First-principles data

PET-OMat-S (machine-learned potential) predicts that TiNiGeSi in Pm (ε = +3% along [100], all other strain components zero) has an E(ε) − E(0) of 8.262 meV/atom and an applied uniaxial stress (σ > 0 for tension) of 5.934 GPa. r2SCAN meta-GGA predicts that rutile NbO2 in P42/mnm (at 3 GPa) has a mean atomic volume of 12 Å3/atom. As measured, NbO2 (I41/a) at ambient pressure has a volume of 11.68 Å³/atom (diffraction).